Simulation summary

Rb<sub>3</sub>TlO<sub>3</sub> [C2/m, no. 12] by r2SCAN meta-GGA => V/N 23 Å3/atom
sulvanite-type Cu<sub>3</sub>NbTe<sub>4</sub> by r2SCAN meta-GGA => V/N 26 Å3/atom
Sc<sub>2</sub>AsTe [P6<sub>3</sub>/mmc, no. 194] by r2SCAN+rVV10 => V/N 23 Å3/atom
Er5Ga3 [P63/mcm] by r2SCAN+rVV10 => V/N 25 Å3/atom [measured: volume = 24.96 Å³/atom (diffraction)]
HfPo7O16 [C2/c] by r2SCAN meta-GGA => V/N 15 Å3/atom
ScTiTe<sub>2</sub> [P-3m1, no. 164] by r2SCAN meta-GGA => V/N 25 Å3/atom
TlV3O8 [P21/m] by r2SCAN meta-GGA => V/N 14 Å3/atom [measured: volume = 13.55 Å³/atom (diffraction)]
ZrTeSe<sub>2</sub> [Pm, no. 6] by r2SCAN+rVV10 => V/N 26 Å3/atom